Computed values

Crystal, Space group, Case, Functional, Result, observed
ScIn2BN4, "C2/m, monoclinic", -, PBE0-1/3, computed minimum direct energy gap 2.703 eV, -
Al4PAs2Sb, I-42m, +1% uniaxial strain along [100], HSE06, "computed minimum direct energy gap 1.794 eV; strain energy 0.574 meV/atom; uniaxial stress (+ tensile, − compressive) 0.793 GPa", -
AlTe, "R3m, rhombohedral", external pressure of 3 GPa, HSE06+D3(BJ), computed minimum direct energy gap 2.544 eV, -
Li3TaO4, "C2/m, monoclinic", -, PBEsol, computed minimum direct energy gap 2.708 eV, "Li3TaO4 (alloy, Fm-3m): smallest direct gap 4.95 eV (diffuse reflectance)"
Al3GaSb2Bi2, "Fmm2, orthorhombic", uniaxial strain ∥ [010]: -2%, CAM-B3LYP+SOC, "computed minimum direct energy gap 2.415 eV; strain energy 3.454 meV/atom; uniaxial stress (+ tensile, − compressive) -1.832 GPa", -
ZnGa2SeSTe2, "P1, triclinic", "under biaxial strain of -3% in the (100) plane, other dimensions fixed", r2SCAN, computed minimum direct energy gap 1.885 eV, -
KNaLi2Be4P4, "C2/m, monoclinic", -, PBEsol, computed minimum direct energy gap 1.480 eV, -
RbBaSrO6Cl, "R3m, rhombohedral", -, DD-r2SCANH, computed minimum direct energy gap 4.479 eV, -
InAl2P2N, "Imm2, orthorhombic", -, LDA, computed minimum direct energy gap 0.905 eV, -
KCuO, "I4/mmm, tetragonal", -, HSE06, computed minimum direct energy gap 2.918 eV, -
Pb4SSe3, "R-3m, rhombohedral", -, HSE06, computed minimum direct energy gap 0.785 eV, -
Ca3PCl3, "Pm, monoclinic", keeping the Cd3PCl3 lattice, r2SCAN+SOC, computed minimum direct energy gap 2.362 eV, -
Li2TlGaTe4, "I-4, tetragonal", -, evGW0@r2SCAN, computed minimum direct energy gap 2.154 eV, -
GeBi4Te7, "P-3m1, trigonal", "under biaxial strain of -3% in the (0001) plane, other dimensions fixed", M06, computed minimum direct energy gap 1.696 eV, "unstrained GeBi4Te7 (P-3m1): band gap 0.21 eV (powder, temperature dependence of resistivity in the intrinsic region)"
BaS3, P-421m, +0.5% biaxial strain in the (001) plane, HLE17, computed minimum direct energy gap 2.169 eV, "BaS3 (P-421m): optical gap 2.6 eV (give or take 0.1, at room temperature, from a Tauc plot of transmittance, on a polycrystalline film)"
Cs2CaZn2Se3S, "Cm, monoclinic", keeping the Cs2SrZn2Se3S lattice, OFR2, computed minimum direct energy gap 2.005 eV, -